formula & space group & method & enthalpy of formation [eV atom⁻¹] & measured \\
\hline
BiHgK & R3m, #160 & r²SCAN+rVV10 & -0.3 & - \\
BiIn$_2$ & P6$_3$/mmc, #194 & r²SCAN+rVV10 & 0.0 & - \\
LaNbO$_4$ & I4$_1$/amd, #141 & r2SCAN & -3.3 & - \\
GeTeZr & P4/nmm, #129 & r²SCAN+rVV10 & -0.9 & - \\
cubic perovskite CaCl$_3$Cs & Pm$\bar{3}$m, #221 & r²SCAN+rVV10 & -2.7 & - \\
CaGeS$_2$ & P2$_1$/m, #11 & r2SCAN & -1.4 & - \\
CsCuLa$_2$Se$_4$ & Cmcm, #63 & r2SCAN & -1.8 & - \\
TaNbS6 & Pm & PBE & -0.8 & - \\
CsI$_3$Sc & P6$_3$/mmc, #194 & r²SCAN+rVV10 & -1.5 & - \\
H$_2$IrY$_2$ & I4/mmm, #139 & PBEsol & -0.8 & - \\
V2TcOs & Fm-3m & r2SCAN & -0.4 & - \\
NaSrP & P-62m & r²SCAN+rVV10 & -1.0 & - \\
KZnSb & P4/nmm & HSE06+D3 & -0.5 & - \\
Hf$_2$O$_8$SiTi & I$\bar{4}$, #82 & r²SCAN+rVV10 & -3.5 & - \\
Hf$_3$Ni$_3$Sb$_4$ & I$\bar{4}$3d, #220 & r2SCAN & -0.6 & - \\
spinel Al$_2$CdSe$_4$ & - & HSE06 & -0.9 & - \\
Hg$_3$Sn & Pm$\bar{3}$m, #221 & PBEsol & 0.0 & - \\
P$_3$Rb$_2$ & Fmmm, #69 & r2SCAN & -0.6 & - \\
Al$_6$O$_{12}$Sr$_4$Te sodalite & - & r2SCAN & -3.2 & - \\
IrB & P-6m2 & r²SCAN+rVV10 & -0.2 & - \\
Al$_3$Li$_2$Ni & P4/mmm, #123 & PBE & -0.3 & - \\
PbHgSe2 & P3m1 & optB86b-vdW & -0.3 & - \\
ordered Hf$_{0.5}$Ti$_{0.5}$O$_2$ & C2/c, #15 & r2SCAN & -3.6 & HfTiO4 (orthorhombic alpha-PbO2 type, disordered, Pbcn): formation enthalpy -2034 kJ/mol (powder, 298 K, oxide-melt solution calorimetry with tabulated oxide enthalpies) \\
SbSiTe3 & R-3 & optB86b-vdW & -0.1 & - \\
Ag$_3$Cs$_2$I$_7$ & Pm, #6 & r²SCAN+rVV10 & -0.7 & - \\
AgAsLaPZn & P3m1, #156 & r2SCAN & -0.8 & - \\
CsO$_6$TeV & C2, #5 & r2SCAN & -1.9 & - \\
Sr2Sb & I4/mmm & r²SCAN+rVV10 & -1.1 & - \\
I$_6$MnPt & R$\bar{3}$, #148 & r²SCAN+U & -0.3 & - \\
CuLuTe$_2$ & Pnma, #62 & r²SCAN+rVV10 & -1.0 & - \\
Cs$_2$H$_6$HgPd & I4/mmm, #139 & r2SCAN & -0.2 & - \\
O$_2$S$_3$Sb$_2$Sr$_2$ & C2/m, #12 & r²SCAN+rVV10 & -1.7 & - \\